First-principles data

iron(III) tantalate [Cmmm] by LDA+U (remark: not the ground state) => largest local spin magnetic moment μ$_{spin}$ 4.141 Bohr magnetons; vs experimental value: FeTaO4 (P42/mnm): ordered moment 2.96 μB (for Fe, 77 K)
terbium phosphide [I4/mmm] by DFT (PBE) => average volume per atom 23.1 Å³/atom; vs experimental value: TbP (Fm-3m): volume 23.00 Å³/atom (diffraction)
In$_2$SeS [P-6m2], -0.75% biaxial strain in the (0001) plane by PBE+D3(BJ) => perpendicular strain ε$_⊥$ along the (0001) normal 0.516 %
AgF [Pm-3m] by MACE-MPA-0 (machine-learned potential) (remark: without LO-TO splitting) => top zone-centre optical mode 125 cm⁻¹; vs experimental value: AgF (NaCl structure, Fm-3m): zone-centre TO phonon 5.1 THz
AlB$_7$N$_8$ [Fmm2], at 2 GPa by r2SCAN+D3(BJ) => directional harmonic mean hole mass ⟨1/m$_h$*⟩⁻¹ 1.308 mₑ
ZrTiN$_2$ [R-3m] by DFT (r2SCAN) => electronic DOS in a window of about ±0.2 eV centered on the Fermi energy 0.393 states/eV per atom, average v$_F$ 6.746 10⁵ m/s, relative energy E$_{rel}$ (reference: P-6m2 structure) -93.95 meV atom⁻¹
wurtzite gallium(III) nitride [P6$_3$mc], on the lattice of AlN by GW (G0W0 from PBE) => calculated energy gap 3.93 eV; vs experimental value: unstrained GaN (P63mc): band gap 3.5 eV (bulk)
zinc-blende cadmium selenide by hybrid DFT (HSE06) => calculated direct band gap 1.173 eV; vs experimental value: band gap 1.7 eV (zincblende, 300 K)
Zr5TaC4 [P3m1], at 1.5 GPa by DFT (PBE) => average volume per atom 15.3 Å³/atom
Sc$_2$NbVGa$_4$Sb$_4$ [C222] by DFT (PBEsol) => formation enthalpy -0.31 eV per atom
CaBe2As2 [P-3m1] by MACE-MPA-0 (machine-learned potential) => formation enthalpy -0.63 eV per atom
Gd$_2$NiIn$_8$ [P4/mmm] by PBE+U => formation enthalpy -0.34 eV per atom
VSnSe$_4$ [P-3m1], on the lattice of VSnS4 by DFT (LDA) => electronic DOS in a window of about ±0.2 eV centered on the Fermi energy 0.477 states/eV per atom, spin polarization near the Fermi level 1.79 %, largest local spin magnetic moment μ$_{spin}$ 0.520 Bohr magnetons
AgCd2CCl [Imma], Ima2 order by DFT (r2SCAN) => directional harmonic mean hole mass ⟨1/m$_h$*⟩⁻¹ 1.123 mₑ, energy relative to the P4mm ordering -11.22 meV atom⁻¹
nickel titanium [P4/nmm], +3% biaxial strain in the (001) plane by DFT (LDA) => D(E$_F$) 1.296 states/eV per atom, average v$_F$ 2.150 10⁵ m/s, energy difference ΔE with respect to the unstrained lattice 17.68 meV atom⁻¹, avg. in-plane stress (+ = tension) 7.085 GPa
Ge$_2$SSe, nanosheet, -2% biaxial strain in its plane by WC => directional harmonic mean hole mass ⟨1/m$_h$*⟩⁻¹ 0.111 mₑ, energy difference ΔE with respect to the unstrained lattice 7.940 meV atom⁻¹, average in-plane stress σ$_{2D}$ (+ tensile, − compressive) -1.657 N/m